Calculated properties

## Hf₄Sc₂RbB₁₀O₂ (space group No. 156)
r²SCAN, for its lowest face results
surface energy: 0.22 J m-2
work function: 2.61 eV

## LuDyCs₂Se₂S₂ (space group No. 6)
HSE06 hybrid DFT results
remark: 4f levels left out
theoretical energy band gap: 2.6 eV

## BN (space group F-43m)
HSE06 hybrid DFT results
theoretical minimum direct band gap: 10.65 eV
density ρ: 3.54 g/cm³
E_compound − E_competing phases: 41 meV/atom
measured: density = 3400 kg/m³, or 3.4 g/cm³ (cubic); BN (hexagonal (layered), P63/mmc): smallest direct gap = 6.42 eV (film, 300 K, photocurrent excitation spectroscopy)

## WTa₃Sn₂MgLiO₁₆ (space group No. 1)
r2SCAN meta-GGA results
density ρ: 7.54 g/cm³
cohesive energy (E_coh): 6.23 eV/atom

## HfPb₃O₈ (space group No. 113)
r2SCAN meta-GGA results
E_compound − E_competing phases: 28 meV/atom

## Ga₅In₇S₁₈ (space group No. 8)
r²SCAN+rVV10 results
B0: 40 GPa

## monoclinic wolframite scandium niobate
r2SCAN meta-GGA results
B0: 180 GPa

## AlCu₉ (space group No. 38)
r2SCAN meta-GGA results
density ρ: 8.47 g/cm³
E_compound − E_competing phases: 38 meV/atom
cohesive energy (E_coh): 3.91 eV/atom
total density of states (TDOS) at EF: 0.28 per eV per atom

## Be₄HgTe₅ (space group No. 21)
r²SCAN+rVV10 results
theoretical energy band gap: 1.6 eV

## SrCaBN2Cl (space group P21/m)
r2SCAN meta-GGA results
shear elastic modulus: 21 GPa
Young's modulus: 55 GPa

## CuInTe2 (space group I-42d)
HSEsol results
theoretical energy band gap: 1.1 eV
measured: band gap = 0.95 eV (chalcopyrite, 298 K)

## Sn₅As₆ (space group No. 156), spin-restricted
r2SCAN meta-GGA results
E_f: 0.0 eV/atom

## RbScTe2 (space group R-3m)
r²SCAN+rVV10 results
E_f: -1.5 eV/atom

## MoRbO₃ (space group No. 221)
r²SCAN+rVV10 results
density ρ: 6.16 g/cm³
E_compound − E_competing phases: 58 meV/atom
cohesive energy (E_coh): 5.27 eV/atom
total density of states (TDOS) at EF: 0.22 per eV per atom

## Nb₂HfBa₂Tl₂O₁₀ (space group No. 63)
r2SCAN meta-GGA results
atomic volume: 15 Å³ per atom

## Hf₂PaKN₄ (space group No. 160)
r2SCAN meta-GGA results
density ρ: 9.94 g/cm³
E_compound − E_competing phases: 109 meV/atom
cohesive energy (E_coh): 6.48 eV/atom
total density of states (TDOS) at EF: 0.16 per eV per atom